In the lab, unstrained Mg2Sn (Fm-3m) shows a bulk modulus of 41.3 GPa (single crystal, from measured single-crystal elastic constants). MACE-MPA-0 (machine-learned potential) gives antifluorite Mg2Sn (Fm-3m) (on the lattice of Mg2Pb) a compression modulus of 31 GPa.
MS2 gives Cu6ZnGe (P-6m2, #187) a N(E) within ~0.2 eV of EF of 0.298 states/eV per atom.